Ge1 S2 [P42/nmc] was studied in r²SCAN+rVV10, where its volume equals 22.2 Å³ per atom. Measurements on Ge1 S2 (I-42d) find a volume of 22.88 Å³/atom (diffraction).

Within r2SCAN meta-GGA, Al3 B1 C1 [P63/mmc] is found to have a volume of 12.1 Å³ per atom.

Zr10Al6O [P-31m] was studied in r2SCAN meta-GGA, where its volume equals 19.4 Å³ per atom.

H1 Mg2 Pd10 [Cmm2] was studied in r2SCAN meta-GGA, where its volume equals 16.3 Å³ per atom.

Within GGA-PBEsol, Co3 Ge5 Sc2 [Cmc21] is found to have a volume of 14.5 Å³ per atom.

Ca1 Mg1 P2 Pt2 [Pmc21] was studied in r2SCAN meta-GGA, where its volume equals 18.3 Å³ per atom.

V7Zn [R-3m] was studied in r2SCAN meta-GGA, where its volume equals 13.4 Å³ per atom.

Within r²SCAN+rVV10, 2H-TaS2 is found to have a volume of 19.5 Å³ per atom. When TaS2 (P63/mmc) is measured, the volume is 19.18 Å³/atom (diffraction).